Calculated properties

DFT-r2SCAN run on Mn4RhSiB2 [I4/mcm, tetragonal] finished: volume per atom = 11 Å3/atom
DFT-r2SCAN run on AgGa2ZrO6 [P21/m, monoclinic] finished: volume per atom = 12 Å3/atom
r2SCAN+rVV10 run on Zn3ZrS5 [Pmn21, orthorhombic], without spin polarization finished: volume per atom = 20 Å3/atom
DFT-r2SCAN run on Ba2Sr2BeO5 [P21/m, monoclinic] finished: volume per atom = 17 Å3/atom
DFT-r2SCAN run on NaMnO2 [C2/c] finished: volume per atom = 11 Å3/atom [observed: NaMnO2 (C2/m): volume = 10.70 Å³/atom (diffraction)]
r2SCAN+rVV10 run on PtIn2Te5 [P-3, trigonal] finished: volume per atom = 33 Å3/atom
DFT-r2SCAN run on Sr2YF7 [P21/c, monoclinic] finished: volume per atom = 14 Å3/atom
DFT-r2SCAN run on ZrWB3 [Cmcm, orthorhombic] finished: volume per atom = 10 Å3/atom
r2SCAN+U run on BaTi2O4 [P2/c, monoclinic] finished: volume per atom = 15 Å3/atom
DFT-r2SCAN run on Co7Si [Im-3m, cubic] finished: volume per atom = 11 Å3/atom
r2SCAN+rVV10 run on Co2FeRuS5 [P21] finished: volume per atom = 15 Å3/atom
DFT-r2SCAN run on ZnPtO2 [P42/m, tetragonal] finished: volume per atom = 12 Å3/atom
DFT-r2SCAN run on Al4GeC2 [P3, trigonal] finished: volume per atom = 14 Å3/atom
DFT-r2SCAN run on AlMo3O6 [P63/m, hexagonal] finished: volume per atom = 13 Å3/atom
DFT-r2SCAN run on ZnBeBPN4 [I-4, tetragonal] finished: volume per atom = 8 Å3/atom
DFT-r2SCAN run on BaSr3Pt5 [Cmcm, orthorhombic] finished: volume per atom = 26 Å3/atom
DFT-r2SCAN run on Sc2TiAl [P3m1, trigonal] finished: volume per atom = 20 Å3/atom
DFT-r2SCAN run on Al5Ta4O9 [P-3, trigonal], without spin polarization finished: volume per atom = 11 Å3/atom
DFT-r2SCAN run on ZrIn2 [I41/amd, tetragonal] finished: volume per atom = 22 Å3/atom
DFT-r2SCAN run on VCr2Cu [Cmme, orthorhombic] finished: volume per atom = 13 Å3/atom
DFT-r2SCAN run on CaMgFeTe3 [P4mm, tetragonal] finished: volume per atom = 29 Å3/atom
r2SCAN+rVV10 run on Ac2Zn3P4 [P21/m, monoclinic], without spin polarization finished: volume per atom = 22 Å3/atom
DFT-r2SCAN run on CsFeO2 [I-42d, tetragonal] finished: volume per atom = 18 Å3/atom
DFT-r2SCAN run on Ba2SrGe2 [P21/c] finished: volume per atom = 36 Å3/atom